Calculated properties

| Formula | Space group | System | Theory | Remark | Result | measured |
|---|---|---|---|---|---|---|
| FeSeO₄ | #63 | - | MACE-MPA-0 (machine-learned potential) | not the ground state; doubtful: it relaxed to a cell whose proportions differ from the given one's by over 8% | shear modulus (Hill average) 40.15 GPa; Young's modulus (Hill average) 101.9 GPa; Poisson's ratio (Hill average) 0.269; longitudinal speed of sound in a polycrystal 5.439 km/s; transverse speed of sound in a polycrystal 3.058 km/s; elastic Debye temperature 432.9 K | - |
| LuScSi₂O₇ | #5 | - | SevenNet-l3i5 (machine-learned potential) | - | shear modulus (Hill average) 67.54 GPa; Young's modulus (Hill average) 176.6 GPa | - |
| Ga2PAs | P3m1 | - | DFT-PBE | - | shear modulus (Hill average) 44.83 GPa; Young's modulus (Hill average) 110.3 GPa; elastic constant C11 134.1 GPa; elastic constant C12 42.15 GPa; elastic constant C13 26.63 GPa | - |
| Mg₂Hg₄S₅Se | #156 | - | PET-OMat-S (machine-learned potential) | - | shear modulus (Hill average) 16.16 GPa; Young's modulus (Hill average) 43.71 GPa; elastic constant C11 71.44 GPa; elastic constant C12 40.85 GPa; elastic constant C13 34.75 GPa; elastic constant C33 79.96 GPa | - |
| CsCl-type CaHg | #221 | - | PET-OMAD-S (machine-learned potential) | - | shear modulus (Hill average) 22.11 GPa; Young's modulus (Hill average) 55.79 GPa; elastic constant C11 60.46 GPa; elastic constant C12 28.28 GPa; elastic constant C44 27.36 GPa; Poisson's ratio (Hill average) 0.262 | - |
| ordered YSc₁.₅In₀.₅N₃ | #12 | - | PET-OMAD-S+D3(BJ) (machine-learned potential) | - | shear modulus (Hill average) 125.1 GPa; Young's modulus (Hill average) 308.1 GPa | - |
| hexagonal Gd2O3 | P-3m1 | - | PET-OMat-S+D3(BJ) (machine-learned potential) | - | shear modulus (Hill average) 44.50 GPa; Young's modulus (Hill average) 120.5 GPa; elastic constant C11 233.4 GPa; elastic constant C12 143.1 GPa; elastic constant C13 92.86 GPa; elastic constant C33 160.1 GPa | Gd2O3 (C2/m): Young's modulus = 157 GPa (powder, sonic resonance); Gd2O3 (monoclinic, C2/m): shear modulus = 58 GPa (polycrystal, 293 K, zero porosity, read from graph) |
| ordered Zr₀.₂Ti₀.₈N | #87 | - | MACE-MPA-0 (machine-learned potential) | - | shear modulus (Hill average) 136.8 GPa; Young's modulus (Hill average) 346.1 GPa; elastic constant C11 466.6 GPa; elastic constant C12 146.7 GPa; elastic constant C13 120.3 GPa; elastic constant C33 501.2 GPa | - |
| MnCdC2O6 | R-3 | on the lattice of MnFeC2O6 | DFT-PBEsol | - | shear modulus (Hill average) 45.63 GPa; Young's modulus (Hill average) 125.5 GPa; elastic constant C11 288.8 GPa; elastic constant C12 160.7 GPa; elastic constant C13 138.5 GPa; elastic constant C33 159.6 GPa | - |
| TaN | #194 | - | PET-OMat-S (machine-learned potential) | - | shear modulus (Hill average) 177.5 GPa; Young's modulus (Hill average) 455.8 GPa; elastic constant C11 581.6 GPa; elastic constant C12 241.2 GPa; elastic constant C13 234.8 GPa; elastic constant C33 574.0 GPa | TaN (hcp): Young's modulus = 575.6 GPa |
| zinc-blende GaP | F-43m | - | DFT-PBEsol | - | shear modulus (Hill average) 50.29 GPa; Young's modulus (Hill average) 126.5 GPa; elastic constant C11 133.7 GPa; elastic constant C12 63.56 GPa; elastic constant C44 64.01 GPa | shear modulus = 56.5 GPa, Young's modulus = 140 GPa, C11 = 141.4 GPa (single crystal, 300 K), C12 = 62.03 GPa, C44 = 70.47 GPa (single crystal, 300 K) |
| HfTaCSi | #160 | - | MACE-MPA-0 (machine-learned potential) | - | shear modulus (Hill average) 58.67 GPa; Young's modulus (Hill average) 156.2 GPa; elastic constant C11 290.3 GPa; elastic constant C12 125.3 GPa; elastic constant C13 111.2 GPa; elastic constant C33 168.3 GPa | - |
| Al₇P₃As₂Sb₂ | #160 | - | SevenNet-0 (machine-learned potential) | - | shear modulus (Hill average) 25.47 GPa; Young's modulus (Hill average) 67.74 GPa; elastic constant C11 109.0 GPa; elastic constant C12 48.59 GPa; elastic constant C13 42.45 GPa; elastic constant C33 111.9 GPa | - |
| HfTaSi₄ | #22 | - | PET-OMat-S (machine-learned potential) | - | shear modulus (Hill average) 105.9 GPa; Young's modulus (Hill average) 260.3 GPa | - |
| NaAs | P212121 | - | BLYP | - | shear modulus (Hill average) 8.96 GPa; Young's modulus (Hill average) 23.44 GPa; Poisson's ratio (Hill average) 0.308; longitudinal speed of sound in a polycrystal 3.233 km/s; transverse speed of sound in a polycrystal 1.704 km/s | - |
| CoAg | #187 | - | EAM (force field) | - | shear modulus (Hill average) 45.85 GPa; Young's modulus (Hill average) 124.3 GPa; elastic constant C11 225.9 GPa; elastic constant C12 130.1 GPa; elastic constant C13 95.93 GPa; elastic constant C33 202.2 GPa | - |